DFT results

Crystal & Space group & System & Method & V/N [A^3/atom] & expt. \\
\hline
TiW4Si3C8 & P3m1, trigonal & - & DFT-r2SCAN & 12 & - \\
YPd2Al & P6_3/mmc, hexagonal & - & DFT-HSE06 & 19 & - \\
USbBi & P4/nmm, tetragonal & ε_biax = +3.6% in the (001) plane & DFT-r2SCAN & 31 & - \\
AlCrRh4Ga2 & P4/mmm, tetragonal & - & DFT-r2SCAN & 13 & - \\
CS14 & R-3m, rhombohedral & at 8 gigapascals & HSE06+D3 & 19 & CS14 (R-3m) at ambient pressure: volume 25.30 Å³/atom (diffraction) \\
SrSn3Ti4O12 & Amm2 & -1% uniaxial strain along [010] & DFT-r2SCAN & 13 & - \\
GaAlPSb & P3m1 & - & DFT-PBEsol & 25 & - \\
tetragonal BaTiO3 & P4mm & - & SCAN & 13 & volume 12.86 Å³/atom (diffraction) \\
Ta2W3Mo2 & R-3m, rhombohedral & ε_biax = +1% in the (0001) plane & PET-MAD-S 1.6 (machine-learned potential) & 17 & - \\
MgSnBi2 & P4/mmm, tetragonal & - & MS-B86bl & 28 & - \\
MoWPt4Si6 & Pm, monoclinic & - & PET-OMAD-S (machine-learned potential) & 15 & - \\
C8H12O4 & P-1 & - & BEEF-vdW & 9 & volume 8.54 Å³/atom (298 K, diffraction) \\
TaIr8 & I4/mmm, tetragonal & - & SG4 & 14 & - \\
In4SiS3 & Cmmm, orthorhombic & - & PET-OMAD-S (machine-learned potential) & 21 & - \\
V4C2SnPb & P-6m2, hexagonal & - & DFT-HSE06 & 14 & - \\
LuAgO2 & P63/mmc & - & DFT-r2SCAN & 16 & - \\
Zr3SiAs & Cmcm, orthorhombic & - & DFT-r2SCAN & 21 & - \\
TaWS5 & C2/c & - & GAM & 22 & - \\
NbMoCo3Al3 & Pmm2, orthorhombic & - & DFT-HSE06 & 14 & - \\
Pb2HgTe3 & Immm, orthorhombic & - & DFT-PBEsol & 31 & - \\
ScBr2I & C2/m, monoclinic & ε_biax = +2.4% in the (001) plane & HSE06+D3 & 36 & - \\
Cu2MnGeS4 & I-42m, tetragonal & ε_biax = +1% in the (001) plane & rVV10 & 20 & - \\
FrCrTe2 & R-3m & - & DFT-r2SCAN & 34 & - \\
Mo5Rh3Ni2 & Cm, monoclinic & at 10 gigapascals & MACE-MPA-0 (machine-learned potential) & 14 & - \\
Nb3WTi2C6 & P-3m1 & - & DFT-HSE06 & 11 & - \\
Mn2C & I4/mcm, tetragonal & - & MACE-MPA-0 (machine-learned potential) & 8 & - \\
Zr4Ti4CuAg3 & I4mm & - & SevenNet-l3i5 (machine-learned potential) & 19 & - \\
Pb4CdTe5 & C2/m, monoclinic & - & DFT-PBEsol & 32 & - \\
CaAg2GeS4 & I-42m, tetragonal & -1% strain applied along the [001] axis & PET-MAD-S 1.6 (machine-learned potential) & 22 & - \\
Mn6C & P-31m & - & DFT (LDA) & 10 & - \\
UCu5 & F-43m, cubic & - & PET-MAD-S 1.6 (machine-learned potential) & 14 & - \\
MgMnSe2 & P-4m2, tetragonal & ε_biax = +1% in the (001) plane & PET-OMat-S (machine-learned potential) & 26 & - \\